Computed values

In experiments on TeZn (F-43m) at ambient pressure, the volume is 28.22 Å³/atom (diffraction). PET-OMat-S+D3(BJ) (machine-learned potential) gives zinc-blende TeZn (under 2 GPa pressure) a V/N of 27.1 Å^3/atom. GFN1-xTB (tight binding) predicts that Mo₄SSe₇ (P3m1, trigonal) ((0001) biaxial strain, ε = -1.2%) (remark: doubtful: it relaxed to a cell whose proportions differ from the given one's by over 8%) has a V/N of 19.5 Å^3/atom. DFT-PBEsol gives CsLuTi2O6 (Amm2) (at 4.5 GPa) a V/N of 12.0 Å^3/atom. DFT-PBE gives CSi₇ (R3, rhombohedral) (-1.5% [112̄0] uniaxial strain) a V/N of 15.8 Å^3/atom. DFT-PBE gives K3PS2Se2 (Fmm2) a V/N of 30.7 Å^3/atom. In experiments on unstrained FeNaO2 (Pna21), the volume is 13.60 Å³/atom (diffraction). AM05 gives FeNaO₂ (C2/m, monoclinic) ((001) biaxial strain, ε = -2%) a V/N of 10.2 Å^3/atom. rev-vdW-DF2 gives AlB₂N₃ (Cmcm, orthorhombic) (under 4 GPa pressure) a V/N of 9.6 Å^3/atom. DFT-PBE gives Cd₂MgS₂Se (P3m1, trigonal) (under 2 GPa pressure) a V/N of 25.4 Å^3/atom.